Computed values

Crystal, Symmetry, Theory, Result, expt.
C15H13Cl3N4O3S, #2, r²SCAN+rVV10, mean Bader basin volume (C) 8.3 Å³; mean Bader basin volume (H) 5.9 Å³; mean Bader basin volume (O) 14.5 Å³; mean Bader basin volume (N) 14.1 Å³; mean Bader basin volume (S) 29.8 Å³; mean Bader basin volume (Cl) 31.5 Å³, -
C16H8I2N2O2, P21/c, r²SCAN+rVV10, volume 11.7 Å³/atom, "volume = 12.25 Å³/atom (273 K, diffraction)"